First-principles data

Compound, Space group, Case, Functional, Result, experimental value
sodalite-type Mg4P6N12S, -, -, r²SCAN, heat of formation -1.02 eV atom⁻¹, -
Sr2PO3N, C2/m, -, an estimate of Eu²⁺'s light (r2SCAN+U ΔSCF and a learned potential's force constants), estimated Stokes shift of the Eu²⁺ emission 0.20 eV; estimated spectral width of the luminescence band of divalent europium at room temperature 185 meV, -
SnO grown at 400 °C (anion share 1) with K at a doping level of 10^17 cm⁻³, -, -, VASP (PBEsol with hybrid band edges), log10 of the hole concentration in cm⁻³ 17.00; acceptor ionization energy 0.0606 eV; dopant supersaturation -0.0230 eV, -
β-Cu2BaS2, -, -, r²SCAN, heat of formation -1.12 eV atom⁻¹, -
CoLiCs2H6, P-3m1, -, r²SCAN, V/N 15.5 Å3/atom, -
PbGe(BO3)2, R-3, -, GGA-PBEsol, net magnetization 0.00 μ_B/atom, -
Sr2PdAg, Amm2, -, r²SCAN, volumetric mass density 5.52 g/cc; energy relative to competing phases 6 meV atom⁻¹; E_coh 3.10 eV atom⁻¹; electronic DOS g(EF) 0.44 per eV per atom, -
Al2BaGe2, I4/mmm, "(001) surface, alternative slab cut", GGA-PBE, surface energy 0.77 J m⁻², -
bismuth chloride, Cmcm, -, r2SCAN+rVV10, V/N 25.0 Å3/atom, BiCl3 (Pna21): volume = 27.58 Å³/atom (diffraction)
GdScPd, P-62m, interstitial H, r²SCAN, binding energy for single-H insertion 0.69 eV; excess volume of the cell with one added H atom over the pristine cell 0.3 Å3; change in total magnetization of the cell upon insertion of one H atom -0.63 μ_B, -
perovskite KMgF3, Pm-3m, -, LDA, volumetric mass density 3.35 g/cc, "density = 3.151 g/cm³ (perovskite, single crystal, 298 K, bulk density)"
LaPa3As4, Pm-3m, -, r²SCAN, heat of formation -1.31 eV atom⁻¹, -